Calculated properties

scheelite VLuO4 / PET-OMAD-S (machine-learned potential) / bulk modulus K: 112 GPa [measured: VLuO4 (I41/amd): bulk modulus 147 GPa (powder, high-pressure X-ray diffraction in methanol-ethanol)]